Calculated properties

orthorhombic Ca4Au4Sb3As in #44 was studied in r2SCAN, where its lowest zone-centre optic mode frequency (negative when imaginary) equals -36.38 cm-1. rhombohedral AgFe2IO6 in #146 was studied in PBEsol, where its lowest zone-centre optic mode frequency (negative when imaginary) equals 78.52 cm-1. Y2NiAg in Amm2 was studied in HSE06, where its lowest zone-centre optic mode frequency (negative when imaginary) equals 87.48 cm-1. Within HSE06, orthorhombic Pb2Nb2O7 in #36 is found to have a lowest zone-centre optic mode frequency (negative when imaginary) of 23.51 cm-1. Within PBEsol, anatase TiO2 in I41/amd (+1.5% uniaxial strain along [110]) is found to have a lowest zone-centre optic mode frequency (negative when imaginary) of 123.5 cm-1, a κ_l,avg (300 K) of 8.896 W/m-K, a 300 K lattice thermal conductivity (LTC) transverse to the c axis of 10.82 W/m-K, a c-axis lattice thermal conductivity at room temperature of 5.040 W/m-K and a mean κ_lat of the monoisotopic crystal at room temperature of 8.922 W/m-K. In experiments on TiO2 (I41/amd), the thermal conductivity is 13.9 W/(m K) (film, 345 nm, in the basal plane, 295 K, beam-offset time-domain thermoreflectance) and the thermal conductivity is 4.3 W/(m K) (film, 345 nm, along c, 295 K, time-domain thermoreflectance). In experiments on TiO2 (anatase, I41/amd), the thermal conductivity is 5.7 W/(m K) (300 nm polycrystalline sputtered film, through-thickness, electrical conductivity below 3 S/m, pulsed light heating thermoreflectance). trigonal PbGe8Si3 in #156 (shear strain of +2.25% between the [1-100] and [11-20] directions) was studied in r2SCAN, where its lowest zone-centre optic mode frequency (negative when imaginary) equals 33.47 cm-1. Within r2SCAN, LaAg2Al2 in I4/mmm (+1% uniaxial strain along [110]) is found to have a lowest zone-centre optic mode frequency (negative when imaginary) of 58.39 cm-1. rhombohedral InGa3Sb2As2 in #160 was studied in PET-MAD-S 1.6 (machine-learned potential), where its lowest zone-centre optic mode frequency (negative when imaginary) equals 39.32 cm-1, its κ_l,avg (300 K) equals 15.67 W/m-K, its 300 K lattice thermal conductivity (LTC) transverse to the c axis equals 17.14 W/m-K, its c-axis lattice thermal conductivity at room temperature equals 12.73 W/m-K and its mean κ_lat of the monoisotopic crystal at room temperature equals 15.86 W/m-K. Within PET-OMat-S (machine-learned potential), rhombohedral Ba2Rh2Zn in #166 (-1.6% (0001) biaxial strain) is found to have a lowest zone-centre optic mode frequency (negative when imaginary) of 26.96 cm-1. Sn2PtS3Se3 in Cm was studied in r2SCAN+rVV10, where its lowest zone-centre optic mode frequency (negative when imaginary) equals 54.65 cm-1. Within PET-OMat-S (machine-learned potential), orthorhombic SnSi3O8 in #47 is found to have a lowest zone-centre optic mode frequency (negative when imaginary) of 112.0 cm-1, a κ_l,avg (300 K) of 12.61 W/m-K and a mean κ_lat of the monoisotopic crystal at room temperature of 12.82 W/m-K. Within HSE06, HfVSi2O7 in C2 (at 1.5 GPa) is found to have a lowest zone-centre optic mode frequency (negative when imaginary) of 141.4 cm-1. Within r2SCAN, orthorhombic SrHfO3 in #63 (-1.5% (001) biaxial strain) is found to have a lowest zone-centre optic mode frequency (negative when imaginary) of 65.46 cm-1, an average ε_∞ of 4.059 and a n_∞ (orientational average) of 2.015. Within PBEsol, rhombohedral Cd2GaBiO6 in #146 is found to have a lowest zone-centre optic mode frequency (negative when imaginary) of 92.91 cm-1. hexagonal AgZn5 in #189 was studied in PBEsol, where its lowest zone-centre optic mode frequency (negative when imaginary) equals 100.5 cm-1, its 300 K lattice-scattering resistivity in the basal plane equals 7.399 μΩ-cm, its phonon-limited resistivity along the c axis at room temperature equals 3.895 μΩ-cm, its electron-phonon coupling constant λ equals 0.223 and its electron MFP at room temperature equals 25.85 nm. orthorhombic Co2RhNi3Mg6 in #71 (-1% (001) biaxial strain) was studied in PET-MAD-S 1.6 (machine-learned potential), where its lowest zone-centre optic mode frequency (negative when imaginary) equals 73.98 cm-1. Within PBEsol, hexagonal HfWRuC in #187 is found to have a lowest zone-centre optic mode frequency (negative when imaginary) of 47.52 cm-1, a 300 K lattice-scattering resistivity in the basal plane of 23.34 μΩ-cm, a phonon-limited resistivity along the c axis at room temperature of 89.33 μΩ-cm, an electron-phonon coupling constant λ of 0.490 and an electron MFP at room temperature of 4.495 nm. monoclinic Mg3ZnSe3Te in #6 (same cell size and shape as Cd3ZnSe3Te) was studied in r2SCAN, where its lowest zone-centre optic mode frequency (negative when imaginary) equals 53.77 cm-1. Ba2MgIn3 in Cm (at 2 GPa) was studied in PBEsol, where its lowest zone-centre optic mode frequency (negative when imaginary) equals 61.96 cm-1. trigonal LaAgCdSb2 in #156 (at 1 GPa) was studied in PET-OMat-S+D3(BJ) (machine-learned potential), where its lowest zone-centre optic mode frequency (negative when imaginary) equals 45.01 cm-1. Within PBEsol, tetragonal Ga4AlN4As in #119 is found to have a lowest zone-centre optic mode frequency (negative when imaginary) of 70.01 cm-1. Within PBEsol, hexagonal LaIrZn in #187 (under uniaxial strain of +0.8% in the [1-100] direction) is found to have a lowest zone-centre optic mode frequency (negative when imaginary) of 69.59 cm-1. Within r2SCAN, trigonal NiCu3In2 in #164 (-1.2% (10-10) biaxial strain) is found to have a lowest zone-centre optic mode frequency (negative when imaginary) of 73.01 cm-1. orthorhombic Cu5Ga in #65 (+1% (001) biaxial strain) was studied in PBEsol, where its lowest zone-centre optic mode frequency (negative when imaginary) equals 134.7 cm-1.